Simulation summary

[PET-OMat-S (machine-learned potential)] BaMnGe (#129), biaxially strained by -1% in the (100) plane (remark: without LO-TO splitting): ω_max(Γ) = 246 1/cm
[PBEsol] Cd4Hg2S4TeSe (#1), biaxially strained by +1.5% in the (001) plane (remark: without LO-TO splitting): ω_max(Γ) = 276 1/cm
[PBEsol] Zn5S4Te (#160) (remark: without LO-TO splitting): ω_max(Γ) = 337 1/cm
[HSE06] β-trisilicon tetranitride, +2.25% [0001]/[11-20] shear strain (remark: without LO-TO splitting): ω_max(Γ) = 1078 1/cm; vs lab value: unstrained Si3N4 (P63/m): highest zone-centre phonon 1047 cm⁻¹ (Raman)